Computed values

r2SCAN-L run on B2 CoGa, +2% equibiaxial strain in (111) finished: volume = 12 Å³ per atom [measured: unstrained CoGa (Pm-3m): volume = 11.92 Å³/atom (diffraction)]
r2SCAN+D3(BJ)-ATM run on tetragonal silver cadmium aluminum telluride (AgCd2AlTe4) (I-42m) (remark: doubtful: it includes the strain energy of another functional's geometry) finished: formation energy = -0.5 eV per atom
r2SCAN+rVV10 run on InGa2Te2Se (Cm), -3% biaxial strain in the (001) plane finished: energy relative to the unstrained cell = 8.860 meV/atom, mean in-plane stress, positive in tension = -1.413 GPa
PBEsol run on rhombohedral Ru-Co-Ni compound RuCo2Ni2 (R-3m), (0001) biaxial strain, ε∥ = +1.6%, ε⊥ = 0 finished: net magnetic moment = 0.9 μB per atom
LDA run on LaAgSb (I41md) finished: density of states within about 0.2 eV of the Fermi level = 0.691 states/eV per atom
r²SCAN run on NaAg2BiCl6 (R3) finished: highest zone-centre vibration of the computed cell = 251.8 cm⁻¹
B3LYP+SOC run on cubic zirconium manganese cobalt germanide (ZrMnCoGe) (F-43m), +1.5% equibiaxial strain in (001) finished: theoretical band gap = 1.3 eV
PET-OMat-S (machine-learned potential) run on AuSbSe2 (R-3m) (remark: without LO-TO splitting) finished: highest zone-center phonon frequency = 144 cm⁻¹
optB88-vdW run on hexagonal TiVS2Te2 (P-6m2), lattice fixed to that of TiMoS2Te2 finished: net magnetic moment = 0.2 μB per atom
r²SCAN run on MgZn4S3Te2 (Imm2), -2% uniaxial strain along [100] (remark: without LO-TO splitting) finished: highest zone-center phonon frequency = 359 cm⁻¹
HSE06 run on Mg3AsCl3 (Pm-3m) finished: theoretical smallest direct gap = 3.127 eV
PET-OMAD-S+D3(BJ) (machine-learned potential) run on trigonal Se (P3121) (remark: doubtful: it relaxed to a cell whose proportions differ from the given one's by over 8%) finished: energy relative to the C2/c structure = -115.7 meV/atom
GW (G0W0 from HSE06) run on rhombohedral ordered CoPSe0.25S0.75 (R3) finished: theoretical band gap = 2.4 eV
MACE-MPA-0 (machine-learned potential) run on orthorhombic ruthenium boride (RuB2) (Pmmn), +0.5% equibiaxial strain in (100) finished: volume = 9 Å³ per atom [measured: unstrained RuB2 (Pmmn): volume = 8.97 Å³/atom (diffraction)]
r²SCAN run on Mn6InGaC2 (Fm-3m) finished: volume = 13 Å³ per atom
LDA run on tetragonal cesium gallium iodide (Cs4GaI5) (I4) finished: theoretical smallest direct gap = 3.345 eV